Within PBE, tin incorporated on the tantalum sublattice in BaSrHfTaO6 (space group F-43m, #216) (1 in 4) is found to have a unit-cell parameter a of 8.272 Å, a mean dopant–neighbour distance over the 6 closest atoms of 2.078 Å and a relative change in mean atomic volume of 0.507 %.
Within r²SCAN+rVV10, a free-standing 2D crystal of PtTe (space group R-3m, #166) (4 layers) is found to have a calculated band gap of 0.00 eV. When bulk PtTe (R-3m) is measured, the band gap is 0 eV (a metal, no gap).
Within PBE, a (100) slab of ordered In0.6Al0.4As0.4Sb0.6 (space group Imm2, #44) (6.7 Å film) is found to have an E_vac − E_CBM of 4.61 eV.
Within PBEsol, ordered Sc0.75Al0.25N (space group Pm-3m, #221) is found to have a unit-cell parameter a of 4.389 Å.
Within PBEsol, lead incorporated on the tin sublattice (next to 3 Ge and 1 Si) in Si3Ge2Sn (space group P3m1, #156) (25% Pb) is found to have a unit-cell parameter a of 4.038 Å, a c of 19.82 Å, a mean dopant–neighbour distance over the 4 closest atoms of 2.612 Å and a relative change in mean atomic volume of 0.708 %.
Within PBEsol, N substituting for O (3-fold site) in MgV2O6 (space group C2/m) (8.33% N) is found to have a total magnetic moment per cell of 1 μ_B and a largest on-site spin moment of 0.524 μ_B.
A neutral As vacancy in Ga2Al2N3As (space group P3m1) (32-atom cell, from the pure elements) was studied in PBE, where its formation enthalpy equals -1.49 eV.
Bismuth incorporated on the zirconium sublattice (site 2 of 2) in Zr3SiO8 (space group Cmmm, #65) (1 in 6) was studied in PET-OMat-S (machine-learned potential), where its energy of substitution equals 7.48 eV.